First-principles data

Task: estimate the r²SCAN result for Au2Al3Si5 in P-3m1, trigonal.
Answer: density 5.24 g/cm³, energy above competing phases 67 meV/atom, cohesive energy 4.26 eV/atom and states at Fermi level 0.18 per eV per atom

Task: estimate the r²SCAN result for the (101) surface plane of Cu4PdO5 in Cccm, orthorhombic (remark: may be polar).
Answer: surface energy 1.32 J/m²

Q: What does r²SCAN+rVV10 give for NbPd3Te3 in P63/mcm?
A: The volume is 22.8 Å³ per atom.

Task: estimate the r²SCAN result for SrCoPd in C2/m, monoclinic.
Answer: volume 21.6 Å³ per atom

Task: estimate the r²SCAN result for Fe2Co2B in Amm2.
Answer: density 7.91 g/cm³, energy above competing phases 71 meV/atom, cohesive energy 5.17 eV/atom and states at Fermi level 0.39 per eV per atom

Task: estimate the r²SCAN+rVV10 result for Ge3SiTe5 in Pc, monoclinic.
Answer: formation energy -0.04 eV per atom

Task: estimate the a learned potential, on a structure that the potential relaxed and DFT didn't result for MnGa in P2_13, cubic.
Answer: volume by a learned potential, on a structure that it relaxed and DFT didn't 14.35 Å³ per atom, formation energy by a learned potential, on a structure that it relaxed and DFT didn't -0.113 eV per atom and energy above rivals by a learned potential, on a structure that it relaxed and DFT didn't 91 meV per atom

Q: What does HSE06+D3 give for MgTe in F-43m, cubic?
A: The calculated band gap is 3.49 eV.
Experiment gives it a band gap of 3.5 eV (quoted in the Experimental column of Table 1).

Task: estimate the r²SCAN result for InNb3O6 in P4/mmm, tetragonal.
Answer: formation energy -2.30 eV per atom

Task: estimate the r²SCAN result for WMo2N3 in P3m1, trigonal.
Answer: magnetic moment 0.00 μB per atom

Q: What does r²SCAN+rVV10 give for Hf3MoAs6 in P-31m, trigonal (remark: the magnetic order is undecided)?
A: The magnetic moment is 0.00 μB per atom.

Q: What does r²SCAN give for Cu3NiAl4Se8 in P-4, tetragonal?
A: The magnetic moment is 0.00 μB per atom.